First-principles data

Experiment gives undoped CaMoO4 (I41/a) a band gap of 3.87 eV (powder, optical band gap).
Task: estimate the vdW-DF2 result for a W-on-Mo substitution (W(Mo)) (site 1 of 2) in monoclinic CaMoO4 (space group #12) (25% W).
Answer: calculated widest DOS gap near the Fermi level EF 4.048 eV and calculated E_LUMO − E_HOMO 4.048 eV